Simulation summary

With DFT (PBEsol), we obtain for LaPd (space group Cmcm) (remark: without LO-TO splitting) an ω_max(Γ) of 125 cm-1.

Calculations on antifluorite Li₂Te with DFT (PBEsol) (remark: without LO-TO splitting) yield an ω_max(Γ) of 305 cm-1.

With DFT (PBEsol), we obtain for β-GaN (remark: without LO-TO splitting) an ω_max(Γ) of 534 cm-1. When it is measured, the highest zone-centre phonon is 552 cm⁻¹.

Calculations on W2MoN3 (space group P-6m2) with PET-MAD-S 1.6 (machine-learned potential) (remark: without LO-TO splitting) yield an ω_max(Γ) of 479 cm-1.

With DFT (PBE), we obtain for AlB2-type ZrB2 (space group P6/mmm) (remark: without LO-TO splitting) an ω_max(Γ) of 768 cm-1.

Calculations on V₂WCN₂ (space group P3m1, #156) with DFT (PBEsol) (remark: without LO-TO splitting) yield an ω_max(Γ) of 739 cm-1.

Calculations on 2H-ZnS with Stillinger-Weber (force field) (remark: without LO-TO splitting) yield an ω_max(Γ) of 473 cm-1. In experiments on ZnS (F-43m), the highest zone-centre phonon is 277.5 cm⁻¹ (16 K, Raman scattering).

Calculations on WVN (space group P4/nmm, #129) with DFT (PBEsol) (remark: without LO-TO splitting) yield an ω_max(Γ) of 570 cm-1.

With PET-OMAD-S (machine-learned potential), we obtain for Hg4SeTe3 (space group P-4m2) (remark: without LO-TO splitting) an ω_max(Γ) of 146 cm-1.

With PET-OMAD-S (machine-learned potential), we obtain for HfMoCO (space group P3m1, #156) (remark: without LO-TO splitting) an ω_max(Γ) of 708 cm-1.

With DFT (PBEsol), we obtain for RuCuNb₂ (space group P4/mmm, #123) (remark: without LO-TO splitting) an ω_max(Γ) of 216 cm-1.

With DFT (PBEsol), we obtain for RbCaSb (space group P4/nmm) (remark: without LO-TO splitting) an ω_max(Γ) of 197 cm-1.

With DFT (PBEsol), we obtain for δ′-NbN (space group P6₃/mmc, #194) (remark: without LO-TO splitting) an ω_max(Γ) of 662 cm-1.

Calculations on LaAl2Ga2 (space group P-3m1) with DFT (PBEsol) (remark: without LO-TO splitting) yield an ω_max(Γ) of 279 cm-1.

Calculations on wurtzite BP with PBE+D3 (remark: without LO-TO splitting) yield an ω_max(Γ) of 822 cm-1. As measured, BP (zinc blende, F-43m) has a highest zone-centre phonon of 794 cm⁻¹ (300 K, Raman scattering).

With SevenNet-l3i5 (machine-learned potential), we obtain for HfMoN₂ (space group P-6m2, #187) (remark: without LO-TO splitting) an ω_max(Γ) of 695 cm-1.

Calculations on AlB2-type ScB2 (space group P6/mmm) with DFT (PBE) (remark: without LO-TO splitting) yield an ω_max(Γ) of 750 cm-1.

Calculations on AgCuPt (space group F-43m, #216) with DFT (PBEsol) (remark: without LO-TO splitting) yield an ω_max(Γ) of 231 cm-1.

Calculations on cubic ZrN with WC (remark: without LO-TO splitting) yield an ω_max(Γ) of 497 cm-1.

Calculations on BPSe₄ (space group I-4, #82) with PET-OMAD-S (machine-learned potential) (remark: without LO-TO splitting) yield an ω_max(Γ) of 604 cm-1.

With DFT (PBEsol), we obtain for PbFCl-type SrFI (remark: without LO-TO splitting) an ω_max(Γ) of 289 cm-1.

Calculations on anatase-type SnO2 (space group I41/amd) with PET-OMAD-S (machine-learned potential) (remark: without LO-TO splitting) yield an ω_max(Γ) of 719 cm-1. In experiments on SnO2 (rutile, P42/mnm), the highest zone-centre phonon is 777 cm⁻¹ (single crystal, B2g mode).

Calculations on hcp Ti with EAM (force field) (remark: without LO-TO splitting) yield an ω_max(Γ) of 289 cm-1.

Calculations on AgCuTi₂ (space group P3m1, #156) with DFT (PBEsol) (remark: without LO-TO splitting) yield an ω_max(Γ) of 282 cm-1.